Simulation summary

Q: What does DFT (PBEsol) give for the (110) face of Ti-V-Ru compound TiV$_2$Ru (space group F$\bar{4}$3m, no. 216) (6.4 Å thick film)?
A: The calculated band gap E$_g$ is 0.00 eV.

Task: estimate the DFT (PBEsol) result for the (010) face of Cr-Ir-Ni compound CrIrNi (space group P2$_1$/m, no. 11) (8.3 Å thick film).
Answer: calculated band gap E$_g$ 0.00 eV

Task: estimate the hybrid DFT (HSE06) result for the (0001) face of Ru-Co compound Ru$_2$Co (space group P$\bar{3}$m1, no. 164) (12.6 Å thick film).
Answer: calculated band gap E$_g$ 0.00 eV

In experiments on bulk CaF2 (Fm-3m), the band gap is 12.5 eV.
Q: What does hybrid DFT (HSE06) give for the (311) face of CaF$_2$ (calcium fluoride) (space group Fm$\bar{3}$m, no. 225) (11.5 Å thick film)?
A: The calculated band gap E$_g$ is 7.55 eV.

Q: What does MS-PBEl give for the (311) Cu3Au-type TaIr$_3$ surface (5.9 Å thick film)?
A: The calculated band gap E$_g$ is 0.00 eV.

Q: What does HSE12s give for the (001) surface of WSTe (space group F-43m) (5.1 Å film) (remark: doubtful)?
A: The calculated band gap E$_g$ is 0.46 eV.

Task: estimate the DFT (LDA) result for ScAsS3 (space group P21/m).
Answer: calculated band gap E$_g$ 0.66 eV

Q: What does DFT (PBEsol) give for the (010) In$_4$AlP$_2$As$_3$ surface (space group Cm, no. 8) (8.4 Å thick film)?
A: The calculated band gap E$_g$ is 1.17 eV.

Task: estimate the DFT (LDA) result for the (11$\bar{2}$0) face of Pd-Au-Ni-Sn compound PdAuNiSn$_2$ (space group P3m1, no. 156) (8.7 Å thick film).
Answer: calculated band gap E$_g$ 0.00 eV

Q: What does TM give for the (11$\bar{2}$0) CaYSeS surface (space group R3m, no. 160) (9.9 Å thick film)?
A: The calculated band gap E$_g$ is 0.00 eV.

Measurements on PtSe2 (1T monolayer, P-3m1) find a band gap of 1.9 eV (monolayer, film, 8.5 K, scanning tunneling spectroscopy).
Task: estimate the hybrid DFT (HSE06) result for a 2D sheet of PtSe$_2$ (platinum selenide) (space group R$\bar{3}$m, no. 166) (layer count 3).
Answer: calculated band gap E$_g$ 0.89 eV

Q: What does hybrid DFT (HSE06) give for MgCd3Zn2Te5S (space group Cm)?
A: The calculated band gap E$_g$ is 1.41 eV.

Q: What does WC give for the Ca-Ga-Al compound CaGa$_2$Al (space group Pnma, no. 62)?
A: The calculated band gap E$_g$ is 0.00 eV.

Task: estimate the DFT (r2SCAN) result for Sn$_3$GeCSi$_7$ (space group Cm, no. 8).
Answer: calculated band gap E$_g$ 0.00 eV

Q: What does hybrid DFT (HSE06) give for the (110) face of Ti-Al compound Ti$_4$Al$_5$ (space group I4/mmm, no. 139) (12.2 Å thick film)?
A: The calculated band gap E$_g$ is 0.00 eV.

Q: What does hybrid DFT (HSE06) give for the (110) face of Sc-Pt-In compound Sc$_4$PtIn$_3$ (space group P4/mmm, no. 123) (4.6 Å thick film)?
A: The calculated band gap E$_g$ is 0.00 eV.

Q: What does hybrid DFT (HSE06) give for a 2D sheet of Mo$_2$SeTe$_3$ (space group P2/m, no. 10) (layer count 4)?
A: The calculated band gap E$_g$ is 1.16 eV.

Task: estimate the DFT (PBEsol) result for the (110) face of Ti-Ta-Ni compound Ti$_2$TaNi (space group P4/mmm, no. 123) (6.3 Å thick film).
Answer: calculated band gap E$_g$ 0.00 eV

Task: estimate the DFT (PBEsol) result for the Sr-Pd-In-Sn compound Sr$_2$PdIn$_2$Sn$_4$ (space group I4/mmm, no. 139).
Answer: calculated band gap E$_g$ 0.00 eV

Q: What does DFT (PBEsol) give for the Ta-Nb-Zn compound TaNbZn$_6$ (space group Pmm2, no. 25)?
A: The calculated band gap E$_g$ is 0.00 eV.

Q: What does HISS give for the (001) face of Au-Ag-In compound Au$_2$Ag$_8$In (space group C2/m, no. 12) (6.2 Å thick film)?
A: The calculated band gap E$_g$ is 0.00 eV.

Q: What does hybrid DFT (HSE06) give for a (101)-oriented film of BaCo$_2$Si$_2$ (barium cobalt silicide) (thickness t ≈ 11 Å (ordered-cell indices))?
A: The calculated band gap E$_g$ is 0.00 eV.

Q: What does hybrid DFT (HSE06) give for the (110) face of Mg-La-Ag-In compound MgLaAgIn (space group F$\bar{4}$3m, no. 216) (5.1 Å thick film)?
A: The calculated band gap E$_g$ is 0.00 eV.

Task: estimate the DFT (PBEsol) result for the (001) face of CsTl$_4$I$_5$ (cesium thallium iodide) (space group Immm, no. 71) (12.5 Å thick film).
Answer: calculated band gap E$_g$ 2.45 eV